First-principles data

* WReS<sub>3</sub>Te (P3m1): r2SCAN+D3(BJ) density 8.539 g cm⁻³, nearest-neighbor distance averaged over all atoms 2.452 angstrom, a 3.195 angstrom, unit-cell edge length c 13.06 angstrom, average nearest-neighbor distance at the 6-coordinate W site 2.411 angstrom
* Cu2Pt3 (P-3m1): r2SCAN meta-GGA density 15.86 g cm⁻³, nearest-neighbor distance averaged over all atoms 2.499 angstrom, a 4.122 angstrom, unit-cell edge length c 5.069 angstrom, mean first-shell distance at the Pt site 2.692 angstrom
* Mo<sub>6</sub>SnPt (Pm-3): r2SCAN meta-GGA density 11.52 g cm⁻³, nearest-neighbor distance averaged over all atoms 2.591 angstrom, a 5.042 angstrom, mean interatomic distance between tin and its 12 nearest neighbouring atoms 2.820 angstrom, mean interatomic distance between platinum and its 12 nearest neighbouring atoms 2.817 angstrom
* Sr2SnGaSi (Pm): r2SCAN meta-GGA density 4.682 g cm⁻³, nearest-neighbor distance averaged over all atoms 2.881 angstrom, a 4.051 angstrom, cell length b 4.697 angstrom, unit-cell edge length c 7.573 angstrom, lattice angle β of the conventional cell 105.4 deg
* magnesium monosulfide (MgS) (P6<sub>3</sub>mc): r2SCAN meta-GGA density 2.062 g cm⁻³, nearest-neighbor distance averaged over all atoms 2.451 angstrom, a 4.006 angstrom, unit-cell edge length c 52.23 angstrom, average nearest-neighbor distance at the 4-coordinate Mg site 2.452 angstrom [measured: MgS (Fm-3m): density 2.68 g/cm³ (pycnometry)]
* HgSn<sub>3</sub>S<sub>2</sub>Te<sub>2</sub> (Cm): DFT (PBEsol) density 6.011 g cm⁻³, nearest-neighbor distance averaged over all atoms 2.787 angstrom, a 8.160 angstrom, cell length b 4.703 angstrom, unit-cell edge length c 12.90 angstrom, lattice angle β of the conventional cell 102.2 deg
* FeAl (Pm-3m): r2SCAN meta-GGA density 5.936 g cm⁻³, nearest-neighbor distance averaged over all atoms 2.469 angstrom, a 2.851 angstrom, average nearest-neighbor distance at the 12-coordinate Fe site 2.596 angstrom [measured: density 5.56 g/cm³, a = 2.909 Å (CsCl type)]
* CdIrF6 (R-3): DFT (PBEsol) (remark: doubtful) density 6.150 g cm⁻³, a 5.187 angstrom
* α-TiNBr (Pmmn): r2SCAN+D3(BJ) density 4.317 g cm⁻³, nearest-neighbor distance averaged over all atoms 2.199 angstrom, a 3.353 angstrom, cell length b 3.919 angstrom, unit-cell edge length c 8.301 angstrom, average nearest-neighbor distance at the 4-coordinate Ti site 2.004 angstrom [measured: a = 3.927, b = 3.349, c = 8.332 Å (on the paper's own axes)]
* MgCdSe<sub>2</sub> (P-4m2): r2SCAN meta-GGA density 4.449 g cm⁻³, nearest-neighbor distance averaged over all atoms 2.594 angstrom, a 4.279 angstrom, unit-cell edge length c 6.007 angstrom, average nearest-neighbor distance at the 4-coordinate Se site 2.614 angstrom
* Mg<sub>2</sub>SnGeAs<sub>2</sub>P<sub>2</sub> (C2): r2SCAN meta-GGA density 3.784 g cm⁻³, nearest-neighbor distance averaged over all atoms 2.443 angstrom, a 8.357 angstrom, cell length b 11.32 angstrom, unit-cell edge length c 5.882 angstrom, lattice angle β of the conventional cell 134.5 deg
* Sr2Tl3GaP4 (Cm): r2SCAN meta-GGA density 6.171 g cm⁻³, nearest-neighbor distance averaged over all atoms 2.680 angstrom, a 17.94 angstrom, cell length b 4.136 angstrom, unit-cell edge length c 7.189 angstrom, lattice angle β of the conventional cell 97.87 deg